{"compound": "Cs6OBr4", "space_group": "R-3c, #167", "method": "PBE", "theoretical density [g/cm3]": 3.748, "mean NN distance [angstrom]": 3.206, "a-axis lattice constant [angstrom]": 14.04, "cell length c [angstrom]": 17.66, "average distance from the Br site to the atoms in its nearest-neighbour shell [angstrom]": 3.808}
{"compound": "NbTi3ZrN5", "space_group": "I4mm, #107", "system": "+1.5% biaxial strain in the (001) plane", "method": "PBE", "a-axis lattice constant [angstrom]": 3.139, "cell length c [angstrom]": 21.64, "theoretical density [g/cm3]": 6.194, "mean NN distance [angstrom]": 2.115, "minimum first-shell coordination distance d_min of Ti [angstrom]": 2.057, "d_max from Ti to its first coordination shell [angstrom]": 2.220}
{"compound": "Ag3KSe2", "space_group": "C2/m, #12", "system": "+1.5% biaxial strain in the (010) plane", "method": "PET-OMAD-S (machine-learned potential)", "volume [Å3/atom]": 23.5, "lab value": "unstrained Ag3KSe2 (C2/m): volume 23.98 Å³/atom (diffraction)"}
{"compound": "Ti2NbHfO8", "space_group": "Cm, #8", "system": "+0.75% biaxial strain in the (001) plane", "method": "PBE", "volume [Å3/atom]": 13.5}
{"compound": "TiPt3Se8", "space_group": "C2/m", "method": "r2SCAN", "density of electronic states g(E) within roughly 0.4 eV on either side of the Fermi level [states/eV per atom]": 0.256}
{"compound": "NaMgNdHg", "space_group": "F-43m", "method": "PBEsol", "remark": "not the ground state", "volume [Å3/atom]": 26.1}
{"compound": "VWO5", "space_group": "Pmn21", "system": "+2.4% biaxial strain in the (001) plane, other dimensions held", "method": "MACE-MPA-0 (machine-learned potential)", "energy difference ΔE with respect to the unstrained lattice [meV per atom]": 13.23, "average in-plane stress (σ_xx + σ_yy)/2 (tensile > 0) [GPa]": 5.853}
{"compound": "AlSb", "space_group": "I-4m2, #119", "method": "PBEsol", "density of electronic states g(E) within roughly 0.2 eV on either side of the Fermi level [states/eV per atom]": 0.388, "⟨v_F⟩ [10⁵ m/s]": 11.66}
{"compound": "thortveitite-type Mg2As2O7", "system": "-1.5% biaxial strain in the (010) plane", "method": "PBE", "lowest ω_opt(Γ) (< 0 if imaginary) [cm^-1]": -105.7}
{"compound": "Pb3Ga", "space_group": "P6_3/mmc, #194", "system": "+3% biaxial strain in the (0001) plane", "method": "SCAN", "volume [Å3/atom]": 29.0}
{"compound": "Ta2YTiO8", "space_group": "C2, #5", "method": "PBEsol", "Hill shear modulus [GPa]": 64.02, "Young's modulus (Voigt–Reuss–Hill average) [GPa]": 171.2, "largest local magnetic moment (spin contribution) [Bohr magnetons]": 0.691, "Poisson's ratio (Voigt–Reuss–Hill average)": 0.337, "longitudinal sound velocity v_l (polycrystalline) [km/s]": 5.800, "speed of sound (shear waves, polycrystal) [km/s]": 2.878}
{"compound": "In2GaAlN4", "space_group": "Cm", "system": "+2.4% biaxial strain in the (001) plane, other dimensions held", "method": "PBEsol", "mean NN distance [angstrom]": 2.006, "minimum first-shell coordination distance d_min of N [angstrom]": 1.899, "d_max from N to its first coordination shell [angstrom]": 2.216}
{"compound": "WAsBr", "system": "two-dimensional crystal, +0.5% biaxial strain in its plane", "method": "BLYP", "energy difference ΔE with respect to the unstrained lattice [meV per atom]": 0.434, "avg. in-plane σ_2D (tension > 0) [N/m]": 0.457}
{"compound": "Li2ScBiS4", "space_group": "C2/m", "method": "r2SCAN", "remark": "doubtful", "electron effective mass m* [m0]": 0.97}
{"compound": "CuSbPCl", "space_group": "P3m1", "method": "PBE+D3(BJ)", "volume [Å3/atom]": 20.4}
{"compound": "AgCoSi2", "space_group": "Pmc2_1, #26", "system": "-2% biaxial strain in the (100) plane", "method": "revPBE", "density of electronic states g(E) within roughly 0.2 eV on either side of the Fermi level [states/eV per atom]": 0.355}
{"compound": "AgMg2GaSe4", "space_group": "Pmn21", "system": "+3.6% biaxial strain in the (010) plane, other dimensions held", "method": "r2SCAN", "hole effective mass (harmonic mean over directions) [m0]": 0.582, "energy difference ΔE with respect to the unstrained lattice [meV per atom]": 23.02, "average in-plane stress (σ_xx + σ_yy)/2 (tensile > 0) [GPa]": 3.759}
{"compound": "Ta4AlTe4Se4", "space_group": "F-43m", "method": "r2SCAN", "formation energy per atom [eV per atom]": -0.70}
{"compound": "ordered Ge0.75Si0.25", "space_group": "C2/m, #12", "system": "-0.8% biaxial strain in the (100) plane", "method": "GFN1-xTB (tight binding)", "volume [Å3/atom]": 23.5}
{"compound": "ZnB2CSi", "space_group": "Pmn2_1, #31", "system": "+1.2% uniaxial strain along [100]", "method": "PBEsol", "d_max from Si to its first coordination shell [angstrom]": 2.102, "strain averaged over the two transverse directions [%]": -0.164}
{"compound": "GeC", "space_group": "Cm, #8", "system": "+1.2% uniaxial strain along [010]", "method": "GFN1-xTB (tight binding)", "volume [Å3/atom]": 12.8}
{"compound": "Al2In5As5Sb2", "space_group": "R3m, #160", "method": "r2SCAN", "formation energy per atom [eV per atom]": -0.36}
{"compound": "cubic BiRb3", "system": "+0.8% uniaxial strain along [110]", "method": "PET-OMAD-S (machine-learned potential)", "energy difference ΔE with respect to the unstrained lattice [meV per atom]": -0.175, "uniaxial stress σ (positive in tension) [GPa]": -0.097}
{"compound": "Ta2O5", "space_group": "Cmmm", "system": "-1.5% biaxial strain in the (010) plane", "method": "PBE", "remark": "doubtful", "electron effective mass m* [m0]": 0.40}
{"compound": "ordered InAs0.5Sb0.5", "space_group": "P-4m2, #115", "method": "PET-OMat-S (machine-learned potential)", "volume [Å3/atom]": 33.0}
{"compound": "1T-TaSe2", "method": "vdW-DF-cx", "density of electronic states g(E) within roughly 0.2 eV on either side of the Fermi level [states/eV per atom]": 0.557}
{"compound": "Sn3Y", "space_group": "Fm-3m, #225", "system": "on the lattice of YCd3", "method": "rev-vdW-DF2", "remark": "doubtful", "⟨v_F⟩ [10⁵ m/s]": 6.176}
{"compound": "AlYO3", "space_group": "I4/mcm, #140", "method": "PBE", "theoretical density [g/cm3]": 5.284, "mean NN distance [angstrom]": 1.979, "a-axis lattice constant [angstrom]": 5.250, "cell length c [angstrom]": 7.474, "min. NN distance for Al [angstrom]": 1.869, "lab value": "AlYO3 (orthorhombic, Pnma): density 5.35 g/cm³ (single crystal, undoped)"}
{"compound": "GaS", "space_group": "F-43m", "method": "PET-MAD-S 1.6 (machine-learned potential)", "remark": "doubtful: it includes the strain energy of another functional's geometry", "E − E(R-3m) [meV per atom]": 704.9}
{"compound": "PbAl2HfO6", "space_group": "R32", "method": "PBE", "volume [Å3/atom]": 10.7}
{"compound": "CuAu-I-type GaAs0.5Sb0.5", "method": "PBE", "a-axis lattice constant [angstrom]": 4.243, "cell length c [angstrom]": 5.983, "theoretical density [g/cm3]": 5.182, "mean NN distance [angstrom]": 2.569}
{"compound": "ordered In0.75Ga0.25P0.25Sb0.75", "space_group": "Amm2, #38", "method": "rSCAN", "remark": "doubtful: it includes the strain energy of another functional's geometry", "formation energy per atom [eV per atom]": -0.25}